Computed values

- Ba2RuO6B (P4bm, tetragonal), pH: 13: a Pourbaix diagram (r2SCAN, with tabulated energies of ions and oxides) driving force to decompose in water at pH 13 and 1.5 V 0.17 eV per atom, share of its atoms other than O and H that dissolve or leave as gas at pH 13 and 1.5 V 100 %, volume of the solids with oxygen that it turns into at pH 13 and 1.5 V, over its own 0.0